Calculated properties

* Co1 Ni1 Sc2 Zn2 [Pmna]: DFT (PBEsol) reflectance at 589 nm 59.02 %, refractive index at 589 nm 2.897, extinction coefficient at 589 nm 3.618, refractive index at 193 nm 1.358, extinction coefficient at 193 nm 1.735
* rock-salt YN: DFT (PBEsol) volume 14 Å³/atom; vs lab value: volume 14.65 Å³/atom (diffraction)
* Hf1 Nb3 Si2 Sn2 [P-6m2]: OFR2 (remark: doubtful: it includes the strain energy of another functional's geometry) energy of formation -0.3 eV/atom
* ordered CaAl₁.₅Ga₂.₅ [Amm2]: DFT-LDA (remark: doubtful: it includes the strain energy of another functional's geometry) energy relative to the C222 order 69.36 meV/atom
* Ba2TiO3F2 [P4/nmm]: SevenNet-l3i5 (machine-learned potential) elastic constant C44 28.95 GPa, Poisson's ratio (Hill average) 0.320, longitudinal speed of sound in a polycrystal 4.920 km/s, transverse speed of sound in a polycrystal 2.531 km/s, elastic Debye temperature 333.1 K
* Co1 Fe1 Ir8 [Cmmm]: DFT (PBEsol) computed band gap 0.0 eV
* C₆H₃I₃ [P2₁2₁2₁]: HSE06+D3 computed band gap 4.1 eV
* Na6 Nb1 P1 S8 [P-4m2]: DFT (r2SCAN) computed band gap 3.0 eV
* Fe1 Mn5 [P4/mmm]: hybrid DFT (HSE06) (remark: doubtful: the cells may be in different spin or electronic states, so their differences needn't come from the stated change) net moment 2.5 μB/atom
* O4 Se1 Te1 [Ima2], ε_biax = -4.5% in the (100) plane, all other strains zero: DD-r2SCANH computed band gap 4.4 eV
* SrVSbO6 [P-1], P-1 order with 33% unlike pairs: DFT (r2SCAN) energy of formation -2.4 eV/atom
* C28H22O2S4 [P21/c], at 2 GPa: HLE17 hole mass (harmonic mean over directions) 1.560 m_e
* As2 O9 S2 [P2₁/c], under 2 GPa pressure: rVV10 computed band gap 4.0 eV
* Co4 Ge4 Nb1 Ti2 [Immm]: LAK computed band gap 0.0 eV
* Sb8Se9 [R-3m], +1% biaxial strain in the (0001) plane: r2SCAN+D3(BJ) strain normal to the (0001) plane -1.368 %
* LiHgPS4 [I-4]: AM05 energy of formation -0.5 eV/atom
* ordered Bi₂S₀.₅Te₂.₅ [Cm]: MACE-MPA-0+D3(BJ) (machine-learned potential) volume 33 Å³/atom
* S1 Se1 Sn2 Te2 [P2]: DFT (PBEsol) volume 30 Å³/atom
* Mo1 Ta7 [P4/mmm], (001) in-plane biaxial strain of +1%: SevenNet-0 (machine-learned potential) volume 18 Å³/atom
* Ga1 Pt1 V6 [Pm-3]: DFT (PBEsol) energy of formation -0.4 eV/atom
* Ag1 Au6 Fe2 [C2/m]: MACE-MPA-0 (machine-learned potential) (remark: without LO-TO splitting) top optical phonon 160 cm-1
* Ge1 Ir1 [P2₁/c], using the IrSi cell parameters: DFT (PBEsol) density of states within about 0.2 eV of the Fermi level 0.132 states/eV per atom
* Cr3 Mo3 Sn2 [R-3], using the V₃Mo₃Sn₂ cell parameters: DFT (PBEsol) density of states within about 0.4 eV of the Fermi level 0.853 states/eV per atom
* Au2 Ga1 Mg2 [Immm], (010) in-plane biaxial strain of +3%: PET-MAD-S 1.6 (machine-learned potential) volume 19 Å³/atom
* Mg1 Mn2 S1 Se2 [Imm2]: DFT (r2SCAN) (remark: not the ground state) mean electron mass 1.85 m_e
* Nb2 O5 [C2/m]: DFT (r2SCAN) (remark: doubtful: a label or description may not fit the structure that was computed) volume 17 Å³/atom; vs lab value: Nb2 O5 (C2/c): volume 11.91 Å³/atom (diffraction)
* Ag1 Cu1 Ge1 Hg1 S4 [I-4], uniaxial [100] strain of -2%: PET-MAD-S 1.6 (machine-learned potential) energy relative to the unstrained cell 0.760 meV/atom, uniaxial stress, positive in tension -0.595 GPa
* O5 W2 [C2/c], (001) in-plane biaxial strain of -2%: AM05 density of states within about 0.4 eV of the Fermi level 0.296 states/eV per atom, energy relative to the unstrained cell 9.417 meV/atom, mean in-plane stress, positive in tension -6.295 GPa
* S4 Sn1 Te1 [P-1], (100) in-plane biaxial strain of +1%: rev-vdW-DF2 volume 24 Å³/atom
* Hg1 Se1 Te1 Zn1 [Pmm2], using the CdZnSeTe cell parameters: DFT (PBEsol) mean distance to the nearest neighbour 2.555 Å, mean distance from the Hg site to its 4 nearest neighbours 2.715 Å
* Pd8 Tl1 [I4/mmm], using the Pd₈Al cell parameters: DFT (PBEsol) density of states within about 0.2 eV of the Fermi level 1.104 states/eV per atom
* Ga2 Zr3 [P4/mbm]: hybrid DFT (HSE06) volume 20 Å³/atom; vs lab value: volume 19.94 Å³/atom (diffraction)